Simulation summary

Task: estimate the PBE+D3(BJ) result for WMo2ReS8 in Pmm2 (+1.5% uniaxial strain along [001], other dimensions held).
Answer: D(E) averaged from about 0.4 eV below to about 0.4 eV above E$_F$ 0.235 states/eV per atom, elastic strain energy 2.189 meV atom⁻¹ and applied uniaxial stress (σ > 0 for tension) 2.795 GPa

Task: estimate the MACE-MPA-0 (machine-learned potential) result for hexagonal C$_2$GaNb in P6$_3$mc (+3% biaxial strain in the (11-20) plane, other dimensions held) (remark: doubtful: it relaxed to a cell whose proportions differ from the given one's by over 8%).
Answer: lowest zone-centre optic mode frequency (negative when imaginary) 79.81 cm⁻¹

Task: estimate the vdW-DF-cx result for MnCoB8 in P2/m (-1.5% biaxial strain in the (001) plane).
Answer: D(E) averaged from about 0.2 eV below to about 0.2 eV above E$_F$ 0.400 states/eV per atom, electron spin polarization in an energy window around E$_F$ -2.55 % and highest spin moment of any atom 0.536 μB

Task: estimate the GFN1-xTB (tight binding) result for trigonal CGe$_{11}$ in P3m1 (-0.8% biaxial strain in the (0001) plane).
Answer: V/N 22.2 Å³ per atom

Task: estimate the DFT (r2SCAN) result for 10H-silicon carbide in P3m1 (-1% uniaxial strain along [1-100]).
Answer: V/N 10.2 Å³ per atom
In experiments on unstrained SiC (P3m1), the volume is 10.34 Å³/atom (diffraction).

Q: What does MACE-MPA-0 (machine-learned potential) give for Zn2InAl3 in Fmm2?
A: The bulk modulus B$_0$ is 58 GPa.

Task: estimate the DFT (PBE) result for a 2D sheet of ReSeTe (remark: without LO-TO splitting).
Answer: highest optical phonon frequency at Γ 255 cm⁻¹

Q: What does DFT (PBEsol) give for orthorhombic Ba$_2$O$_6$TiZr in Pmm2 (-1.6% uniaxial strain along [100])?
A: The unit-cell parameter a is 4.037 Å, the lattice constant b is 8.141 Å, the unit cell dimension c is 4.180 Å, the crystal density is 6.161 g/cc, the ⟨d$_{NN}$⟩ is 2.132 Å and the smallest first-neighbour distance of oxygen is 1.824 Å.

Task: estimate the DFT-LDA result for tetragonal Co$_4$PdPt$_5$ in P4/m.
Answer: D(E) averaged from about 0.2 eV below to about 0.2 eV above E$_F$ 1.492 states/eV per atom, electron spin polarization in an energy window around E$_F$ -49.67 % and highest spin moment of any atom 1.759 μB

Q: What does DFT (PBE) give for monoclinic Al$_3$GaO$_6$ in Cm?
A: The hole conductivity effective mass (directional harmonic mean) is 3.572 m0.

Q: What does DFT-LDA give for tetragonal H$_6$NiSi in P4/mmm?
A: The D(E) averaged from about 0.2 eV below to about 0.2 eV above E$_F$ is 0.164 states/eV per atom.

Q: What does rigid-ion Morse (force field) give for monoclinic O$_8$SiTi$_3$ in C2/m (+0.8% biaxial strain in the (001) plane)?
A: The elastic strain energy is 1.755 meV atom⁻¹ and the average of the two in-plane principal stresses (tension taken as positive) is 3.486 GPa.